Calculated properties

At the PET-OMAD-S (machine-learned potential) level, Pb₃SrS₂Se₂ (space group No. 166) (remark: without LO-TO splitting) shows a highest phonon wavenumber at q = 0 (without LO–TO splitting) of 212 1/cm. At the vdW-DF-cx level, Sn₂CdSSe₂ (space group No. 156) (remark: without LO-TO splitting) shows a highest phonon wavenumber at q = 0 (without LO–TO splitting) of 206 1/cm. According to PBEsol, ordered SrZr₀.₅Ti₀.₅O₃ (space group No. 87) (remark: without LO-TO splitting) has a highest phonon wavenumber at q = 0 (without LO–TO splitting) of 807 1/cm. According to rigid-ion Morse (force field), SnZrSr₂O₆ (space group No. 87) (remark: without LO-TO splitting) has a highest phonon wavenumber at q = 0 (without LO–TO splitting) of 903 1/cm. Measurements on VO2 (low-temperature phase, P21/c) find a highest zone-centre phonon of 710 cm⁻¹ (infrared-active, E perpendicular to a_m, infrared spectroscopy). At the PET-OMat-S (machine-learned potential) level, rutile VO₂ (remark: doubtful: it relaxed to a cell whose proportions differ from the given one's by over 8%; without LO-TO splitting) shows a highest phonon wavenumber at q = 0 (without LO–TO splitting) of 767 1/cm. According to PBEsol, ordered Hf₀.₅Zr₀.₅O₂ (space group No. 115) (+1.5% (001) biaxial strain) (remark: without LO-TO splitting) has a highest phonon wavenumber at q = 0 (without LO–TO splitting) of 643 1/cm. According to SevenNet-0 (machine-learned potential), Al₂LuLaO₆ (space group No. 123) (remark: without LO-TO splitting) has a highest phonon wavenumber at q = 0 (without LO–TO splitting) of 853 1/cm. At the MACE-MPA-0 (machine-learned potential) level, Zn₂SnMgO₄ (space group No. 156) (remark: without LO-TO splitting) shows a highest phonon wavenumber at q = 0 (without LO–TO splitting) of 535 1/cm. According to PET-MAD-S 1.6 (machine-learned potential), Sc2InAl2N5 (space group R-3m) (remark: without LO-TO splitting) has a highest phonon wavenumber at q = 0 (without LO–TO splitting) of 729 1/cm. According to LDA, ordered SrHf₀.₅Zr₀.₅O₃ (space group No. 87) (remark: without LO-TO splitting) has a highest phonon wavenumber at q = 0 (without LO–TO splitting) of 827 1/cm. According to PBEsol, a two-dimensional structure of BAs (remark: without LO-TO splitting) has a highest phonon wavenumber at q = 0 (without LO–TO splitting) of 835 1/cm. According to PET-MAD-S 1.6 (machine-learned potential), CdKSb (space group No. 129) (-1% (001) biaxial strain) (remark: without LO-TO splitting) has a highest phonon wavenumber at q = 0 (without LO–TO splitting) of 145 1/cm. According to r²SCAN, Al5Sb4As (space group I-4) (remark: without LO-TO splitting) has a highest phonon wavenumber at q = 0 (without LO–TO splitting) of 328 1/cm. According to PBE+D3(BJ), Zr2N2ClBr (space group Pmm2) (+1.6% biaxial strain in the (001) plane) (remark: without LO-TO splitting) has a highest phonon wavenumber at q = 0 (without LO–TO splitting) of 608 1/cm. At the PET-OMAD-S+D3(BJ) (machine-learned potential) level, Sn₃S₅Se (space group No. 156) (remark: without LO-TO splitting) shows a highest phonon wavenumber at q = 0 (without LO–TO splitting) of 348 1/cm. According to LDA, Ag₂Li (space group No. 10) (+1.5% [010] uniaxial strain, lateral dimensions fixed) (remark: without LO-TO splitting) has a highest phonon wavenumber at q = 0 (without LO–TO splitting) of 373 1/cm. At the MACE-MPA-0 (machine-learned potential) level, SnTiPb₂O₆ (space group No. 25) (remark: without LO-TO splitting) shows a highest phonon wavenumber at q = 0 (without LO–TO splitting) of 680 1/cm. According to PET-OMAD-S (machine-learned potential), B₂Al₂Sb₃As (space group No. 160) (remark: without LO-TO splitting) has a highest phonon wavenumber at q = 0 (without LO–TO splitting) of 583 1/cm. At the LDA level, CdLiF₃ (space group No. 221) (remark: without LO-TO splitting) shows a highest phonon wavenumber at q = 0 (without LO–TO splitting) of 649 1/cm. According to MACE-MPA-0 (machine-learned potential), Pt2Si3 (space group P63/mmc) (remark: without LO-TO splitting) has a highest phonon wavenumber at q = 0 (without LO–TO splitting) of 326 1/cm. When unstrained In2S3 (beta, I41/amd) is measured, the highest zone-centre phonon is 368 cm⁻¹ (300 K, Raman). According to r2SCAN+rVV10, In2S3 (space group R-3m) (-0.75% biaxial strain in the (0001) plane) (remark: without LO-TO splitting) has a highest phonon wavenumber at q = 0 (without LO–TO splitting) of 302 1/cm. At the PET-OMat-S (machine-learned potential) level, Al₅Pt₃Co₂ (space group No. 65) (remark: without LO-TO splitting) shows a highest phonon wavenumber at q = 0 (without LO–TO splitting) of 352 1/cm. At the PBE level, Sn₂SrPbO₆ (space group No. 99) (remark: doubtful; without LO-TO splitting) shows a highest phonon wavenumber at q = 0 (without LO–TO splitting) of 686 1/cm. At the PBE+U level, BeCdF₄ (space group No. 65) (remark: without LO-TO splitting) shows a highest phonon wavenumber at q = 0 (without LO–TO splitting) of 794 1/cm. At the PBEsol level, ordered Ge₀.₅Si₀.₅O₂ (space group No. 65) (+2% [001] uniaxial strain, lateral dimensions fixed) (remark: without LO-TO splitting) shows a highest phonon wavenumber at q = 0 (without LO–TO splitting) of 856 1/cm. At the SevenNet-0 (machine-learned potential) level, a two-dimensional structure of BiSbTe₃ (in-plane strain: +3%, biaxial) (remark: without LO-TO splitting) shows a highest phonon wavenumber at q = 0 (without LO–TO splitting) of 149 1/cm. According to r²SCAN, ThSbS (space group P4/nmm) (remark: without LO-TO splitting) has a highest phonon wavenumber at q = 0 (without LO–TO splitting) of 249 1/cm. According to GFN1-xTB (tight binding), NiSi2 (space group Fm-3m) (+1.2% uniaxial strain along [001]) (remark: without LO-TO splitting) has a highest phonon wavenumber at q = 0 (without LO–TO splitting) of 195 1/cm. At the PBE level, a two-dimensional structure of GaTe (in-plane strain: +1.6%, biaxial) (remark: without LO-TO splitting) shows a highest phonon wavenumber at q = 0 (without LO–TO splitting) of 271 1/cm. When Si0.5Ge0.5 (diamond-type random alloy, Fd-3m) is measured, the highest zone-centre phonon is 490 cm⁻¹ (film, 300 K, Raman scattering). At the GFN1-xTB (tight binding) level, ordered Si₀.₅Ge₀.₅ (space group No. 119) (uniaxially strained by +2% along [110]) (remark: without LO-TO splitting) shows a highest phonon wavenumber at q = 0 (without LO–TO splitting) of 428 1/cm. At the PET-OMat-S (machine-learned potential) level, WTaV₂C₄ (space group No. 12) (remark: without LO-TO splitting) shows a highest phonon wavenumber at q = 0 (without LO–TO splitting) of 692 1/cm. At the CHGNet 0.3.0 (machine-learned potential) level, Ba4FeNiO8 (space group Pc) (remark: without LO-TO splitting) shows a highest phonon wavenumber at q = 0 (without LO–TO splitting) of 582 1/cm.